Calculated properties

Ti3W4 in Fmmm, orthorhombic, +1.6% uniaxial strain along [001] / EAM (force field) / volume 16.7 Å3/atom
silver gallium ditelluride (AgGaTe2) in I4/mcm, tetragonal / MACE-MPA-0 (machine-learned potential) / volume 27.0 Å3/atom [lab value: AgGaTe2 (I-42d): volume = 29.51 Å³/atom (diffraction)]
ordered PbS0.5Te0.5 in C2, monoclinic / SevenNet-0 (machine-learned potential) / volume 31.4 Å3/atom
zirconium orthosilicate (ZrSiO4) in F-43m, cubic / DFT (PBE) / calculated VBM–CBM gap 4.89 eV [lab value: ZrSiO4 (phase not stated): band gap = 6.5 eV (approximate)]
bismuth monoselenide (BiSe) in P63/mmc, hexagonal / PET-OMAD-S (machine-learned potential) (remark: doubtful: it includes the strain energy of another functional's geometry) / heat of formation -0.17 eV per atom [lab value: BiSe (P-3m1): formation enthalpy = -48.1 kJ/mol (298.15 K, direct synthesis calorimetry)]
cobalt monoaluminide (CoAl) in P63/mmc, hexagonal / DFT (PBE) / density of states within about 0.2 eV of the Fermi energy 0.815 states/eV per atom / Fermi velocity averaged over the Fermi surface 3.473 10⁵ m/s / DOS spin polarization near EF -37.44 % / largest on-site spin moment 0.681 μ_B / isotropically averaged Drude plasma energy 5.319 eV / in-plane Drude plasma frequency 4.275 eV
ordered Sn0.4Si0.6 in C2/m, monoclinic / DFT (r2SCAN) / a-axis lattice constant 21.39 Å / b 4.161 Å / cell length c 5.908 Å / volumetric mass density 4.220 g/cm3 / avg. NN distance rNN 2.455 Å / β (conventional cell) 105.7 deg
In2AlP2As in P3m1, trigonal / PW91 / electron effective mass 0.05 m₀